Computed values

DFT (PBEsol) gives monoclinic Pb₂Sn₂S₃Se [Pm] a volume per atom of 25.3 Å3/atom.
Measurements on LiFeGe2O6 (P21/c) find a volume of 11.13 Å³/atom (diffraction). PBE+U predicts that LiFeGe2O6 [C2/c] has a volume per atom of 11.3 Å3/atom.
Experimentally, V2B3 (Cmcm) has a volume of 8.41 Å³/atom (diffraction). PET-OMat-S (machine-learned potential) gives V2B3 [Cmcm] a volume per atom of 8.3 Å3/atom.
optB88-vdW gives trigonal GeSiCSn [P3m1] (ε_biax = -1% in the (0001) plane) a volume per atom of 18.9 Å3/atom.
PET-MAD-S 1.6 (machine-learned potential) gives orthorhombic HZO [Cmmm] a volume per atom of 12.7 Å3/atom.
DFT (PBEsol) predicts that PtPdNi2Si4 [Pm] has a volume per atom of 13.4 Å3/atom.
SevenNet-l3i5+D3(BJ) (machine-learned potential) gives orthorhombic Zn₂Hg₂S₃Se [Pmm2] a volume per atom of 23.3 Å3/atom.
SevenNet-l3i5+D3(BJ) (machine-learned potential) predicts that monoclinic W₃MoSe₆Te₂ [Pm] (ε_biax = -1.6% in the (001) plane) has a volume per atom of 20.8 Å3/atom.
MACE-MPA-0 (machine-learned potential) predicts that tetragonal PbRuO₂S [P4/mmm] has a volume per atom of 16.0 Å3/atom.
In experiments on unstrained CuPd (Pm-3m), the volume is 13.34 Å³/atom (diffraction). SevenNet-0 (machine-learned potential) predicts that B2 CuPd (ε_biax = -1% in the (001) plane) has a volume per atom of 13.7 Å3/atom.
SevenNet-l3i5 (machine-learned potential) predicts that MgCr4S8 [R3m] (+4.5% uniaxial strain along [11-20]) (remark: doubtful) has a volume per atom of 18.8 Å3/atom.
SevenNet-0 (machine-learned potential) predicts that tetragonal Sr₂TiRuO₆ [P4/mmm] has a volume per atom of 12.4 Å3/atom.
PET-OMAD-S+D3(BJ) (machine-learned potential) predicts that tetragonal Sc₃AlN₄ [P4/mmm] (uniaxial strain ε = -2.4% along [110]) has a volume per atom of 10.1 Å3/atom.
DFT (PBE) predicts that In2GaAlO6 [R3] (-1.6% biaxial strain in the (0001) plane) has a volume per atom of 11.1 Å3/atom.
DFT (PBEsol) predicts that cubic cadmium pyroantimonate [Fd3̄m] has a volume per atom of 12.5 Å3/atom.
In the lab, unstrained HfSi (Pnma) shows a volume of 16.97 Å³/atom (diffraction). PET-MAD-S 1.6 (machine-learned potential) predicts that FeB-type hafnium monosilicide (ε_biax = -2% in the (001) plane) has a volume per atom of 16.4 Å3/atom.
PET-OMAD-S (machine-learned potential) predicts that orthorhombic Ti₂Nb₂CN₃ [Pmmm] (uniaxial strain ε = +1% along [010]) has a volume per atom of 10.2 Å3/atom.
DFT (PBE) predicts that W3Ag [P2/m] (+3% biaxial strain in the (010) plane) has a volume per atom of 17.0 Å3/atom.
PET-MAD-S 1.6 (machine-learned potential) predicts that orthorhombic KLiH₂O₂ [Amm2] (pressure: 6 GPa) has a volume per atom of 10.4 Å3/atom.
PBEsol+D3(BJ) gives rhombohedral gallium antimonide [R3̄m] (pressure: 2 GPa) a volume per atom of 21.2 Å3/atom.
As measured, WSe2 (P63/mmc) has a volume of 20.15 Å³/atom (diffraction). optB88-vdW predicts that 2H-tungsten diselenide [P6₃/mmc] has a volume per atom of 21.3 Å3/atom.
DFT (PBE) predicts that trigonal TiNbVN₃ [P3m1] has a volume per atom of 9.8 Å3/atom.
PET-OMat-S (machine-learned potential) predicts that orthorhombic Pt₃Ni₃Al₂ [Pmmm] (ε_biax = +2.4% in the (001) plane) has a volume per atom of 13.5 Å3/atom.
DFT (PBEsol) predicts that cubic PbSrTi₂O₆ [Fm3̄m] (uniaxial strain ε = -1% along [001]) has a volume per atom of 11.9 Å3/atom.